DFT results

Mo2Se3Te (space group R3m) was studied in vdW-DF-cx, where its calculated widest gap near the Fermi level equals 0.570 eV and its calculated gap between filled and empty levels equals 0.570 eV. Experimentally, Mo2Se3Te (alloy, P63/mmc) has an optical gap of 1.42 eV (1 layer, photoluminescence peak).
The Sn_Sb defect (site 2 of 2) in B₅P₂AsSb₂ (space group R3m) (1/6 substitution) was studied in DFT-HSE06 (remark: doubtful), where its calculated widest gap near the Fermi level equals 0.548 eV, its net spin moment of the cell equals 0.000 μB and its largest spin moment on one atom equals 0.000 μB.
Within DFT-r2SCAN, the neutral V_Te defect (site 3 of 4) in Cd₆MgS₃Te₄ (space group R3m) (42-site supercell) is found to have a calculated widest gap near the Fermi level of 0.393 eV and a calculated gap between filled and empty levels of 0.393 eV.
Within TASK, the As_S defect in SiSSe (space group C2/m) (6.25% As doping) (remark: doubtful) is found to have a calculated widest gap near the Fermi level of 1.847 eV.
Within DFT-HSE06, the neutral Gaᵢ defect in Ga₂SSe₂ (space group I4₁md) (50-site supercell) is found to have a calculated widest gap near the Fermi level of 2.770 eV and a calculated gap between filled and empty levels of 0.000 eV.
HgScRbBr₆ (space group P312) was studied in HSE12s, where its calculated widest gap near the Fermi level equals 3.327 eV and its calculated gap between filled and empty levels equals 3.327 eV.
Within MVS, Cd substituting for In in famatinite-type InGa3P4 (space group I-42m) (1 in 4) is found to have a calculated widest gap near the Fermi level of 2.090 eV and a calculated gap between filled and empty levels of 0.000 eV.
The neutral V_O defect (site 1 of 3) in K₃B₆O₁₀Cl (space group R3m) (60-site supercell) was studied in HSE06+SOC, where its calculated widest gap near the Fermi level equals 4.975 eV and its calculated gap between filled and empty levels equals 4.975 eV.
ZrAg₂K₂S₄ (space group C2) was studied in revPBE0, where its calculated widest gap near the Fermi level equals 3.805 eV and its calculated gap between filled and empty levels equals 3.805 eV.
Within DFT-HSE06, the neutral In_Sc defect (site 1 of 3) in InSc₂N₃ (space group P2/m) (24-site supercell) is found to have a calculated widest gap near the Fermi level of 2.457 eV and a calculated gap between filled and empty levels of 2.457 eV.
The neutral Teᵢ defect in Zn₈SSeTe₆ (space group Pmm2) (32-site supercell) was studied in MN12-SX, where its calculated widest gap near the Fermi level equals 2.119 eV and its calculated gap between filled and empty levels equals 2.119 eV.
The neutral V_Br defect (next to 1 Cu) in ZrCuBr₆ (space group C2) (32-site supercell) was studied in r²SCAN+D3(BJ)-ATM, where its calculated widest gap near the Fermi level equals 1.759 eV and its calculated gap between filled and empty levels equals 0.084 eV.
The neutral Sᵢ defect in Pt₃Rb₂S₄ (space group Fmmm) (36-site supercell) was studied in GW (G0W0 from r²SCAN), where its calculated widest gap near the Fermi level equals 2.269 eV and its calculated gap between filled and empty levels equals 2.269 eV.
Within DFT-HSE06, the As_Ge defect (site 4 of 12) in ordered Ge₀.₇₅Si₀.₂₅ (space group R3m) (1/36 substitution) (remark: doubtful) is found to have a calculated widest gap near the Fermi level of 0.660 eV.
The neutral V_Mn defect in MnMgC₂O₆ (space group R-3) (40-site supercell) was studied in DFT-PBEsol (remark: doubtful), where its calculated widest gap near the Fermi level equals 0.906 eV.
Within DD-PBE0, ordered inverse spinel TiZn₂O₄ is found to have a calculated widest gap near the Fermi level of 4.550 eV and a calculated gap between filled and empty levels of 4.550 eV. When TiZn2O4 (cubic inverse spinel, Fd-3m) is measured, the optical gap is 3.44 eV (direct Tauc plot, phase assigned within multiphase powder, diffuse reflectance Tauc plot).
Within GW (G0W0 from r²SCAN), MoWSSe₃ (space group Pmm2) is found to have a calculated widest gap near the Fermi level of 1.247 eV and a calculated gap between filled and empty levels of 1.247 eV.
Within DFT-HSE06, RbScGeBr6 (space group P312) is found to have a calculated widest gap near the Fermi level of 3.872 eV and a calculated gap between filled and empty levels of 3.872 eV.
The neutral V_Ge defect in Hg₃Cs₂Ge₂S₈ (space group P-1) (30-site supercell) was studied in RS-DDH, where its calculated widest gap near the Fermi level equals 2.792 eV and its calculated gap between filled and empty levels equals 2.792 eV.
Within DFT-HSE06, the neutral V_Sn defect in SnPb₃Se₄ (space group P-1) (32-site supercell) is found to have a calculated widest gap near the Fermi level of 0.555 eV and a calculated gap between filled and empty levels of 0.000 eV.
Within DFT-HSE06, the Sn_In defect (site 2 of 3) in In₃Sc₃YN₇ (space group Cm) (1/9 substitution) is found to have a calculated widest gap near the Fermi level of 2.374 eV and a calculated gap between filled and empty levels of 0.000 eV.
Within DFT-r2SCAN, the Ge_Zn defect in cubic ZnO₂ (1/8 substitution) is found to have a calculated widest gap near the Fermi level of 2.187 eV and a calculated gap between filled and empty levels of 2.187 eV. Experiment gives ZnO2 (Pa-3) a band gap of 4.6 eV (nanostructure, optical absorption).
Within DD-r²SCANH, a neutral Pt interstitial in Rb2PtAs2 (space group C2/c) (30-atom cell) is found to have a calculated widest gap near the Fermi level of 1.215 eV and a calculated gap between filled and empty levels of 1.215 eV.
S substituting for Se (site 1 of 3) in a sheet of GaSe (1 in 18) was studied in BLYP+D3(BJ), where its calculated widest gap near the Fermi level equals 2.010 eV and its calculated gap between filled and empty levels equals 2.010 eV.